- CaVSiO5 (P21/c, No. 14): HSE06 calculated VBM–CBM gap 2.89 eV
- NaAl3Si3O11 (Cc): r²SCAN shear modulus G 31 GPa, tensile modulus 80 GPa
- PbCu2Se2S (Cmc21), (110) surface: r²SCAN vacuum work function 5.07 eV
- Ba2NiH5 (barium nickel hydride) (P4/nmm, No. 129): r²SCAN maximum atomic magnetic moment μ_max 0.73 μB, saturation magnetic polarisation Js 0.00 T, energy change from FM to the most stable non-FM ordering -44 meV per magnetic atom
- Ca6N3HBr2 (P-3m1, No. 164): r²SCAN density 3.25 g/cm³, decomposition energy ΔEd (compound minus competing phases) 6 meV per atom, atomisation energy per atom 4.06 eV/atom
- Y2Ir12Si7 (yttrium iridium silicide) (P-3, No. 147): the RPA on formation and cohesion (on r2SCAN's orbitals) RPA atomization energy per atom 6.87 eV/atom, compound formation energy from RPA total energies -0.837 eV/atom
- Sr3RuO6 (R-3): r²SCAN bulk modulus 99 GPa
- PbAl2Sb2O7 (R32, No. 155): r²SCAN bulk modulus 67 GPa
- LiSiBO4 (I-4, No. 82): the RPA on formation and cohesion (on r2SCAN's orbitals) RPA atomization energy per atom 5.86 eV/atom, compound formation energy from RPA total energies -2.819 eV/atom
- LiNi2O4 (lithium nickel oxide) (Imma, No. 74): r2SCAN+U shear modulus G 67.9 GPa, tensile modulus 177 GPa
- KNa3WO5 (potassium sodium tungsten oxide) (C2/m, No. 12): r2SCANh calculated minimum direct energy gap 5.19 eV, density 4.25 g/cm³, decomposition energy ΔEd (compound minus competing phases) -1 meV per atom
- BaSrAuN (barium strontium gold nitride) (R3m, No. 160): r²SCAN density 6.95 g/cm³, decomposition energy ΔEd (compound minus competing phases) 38 meV per atom, atomisation energy per atom 3.72 eV/atom
- BaTiN2 (barium titanium nitride) (P4/nmm, No. 129): AFQMC on cohesion (against r2SCAN) AFQMC correction to the cohesive energy -0.16 eV/atom
- cubic perovskite SrVO3: PBEsol+DMFT at 600 K minimum of the magnetic-ion character at the VBM and at the CBM (DMFT, 0 if gapless or if the gap is set by a wide band) 0.00 %
- Al2Ti7O15 (aluminum titanium oxide) (C2/m, No. 12): r²SCAN volume 10.4 Å³/atom; vs observed: volume 10.13 Å³/atom (diffraction)
- Ti2SnO6 (titanium tin oxide) (P-31m, No. 162): the RPA on the bulk modulus (on r2SCAN's orbitals) RPA bulk modulus 226 GPa
- Cs2TeS4 (C2/m, No. 12), (110) slab: r2SCAN+rVV10 surface energy γ 0.26 J/m^2
- Ta3BC2 (Cmcm, No. 63): r²SCAN magnetic moment per atom 0.00 μB/atom
- AgZn2InSe4 (silver zinc indium selenide) (I-42m, No. 121): AFQMC on cohesion (against r2SCAN+rVV10) AFQMC correction to the cohesive energy -0.13 eV/atom
- Ni6AlGe (nickel aluminum germanide) (P4/mmm, No. 123), (111) slab: r²SCAN surface energy γ 2.20 J/m^2
- Zn2SiSe4 (I-42m): r²SCAN bulk modulus 43 GPa
- scheelite-type ZrGeO4: a learned potential, quasi-harmonic to first order, on a structure that the potential relaxed and DFT didn't thermal expansion coefficient along the c axis at 300 K from a machine-learned potential 6.4 ppm/°C
- anti-Ruddlesden-Popper Ba4Sb2O (I4/mmm): HSE06 calculated minimum direct energy gap 1.16 eV, calculated E_gap with SO coupling 0.95 eV
- chalcopyrite ZnGeP2 (I-42d): the RPA on a second structure type (on r2SCAN's orbitals) relative energy of the α-NaFeO2 structure type in the random-phase approximation 415 meV per atom, abs(ΔE_RPA) relative to the alpha-NaFeO2-type phase 415 meV per atom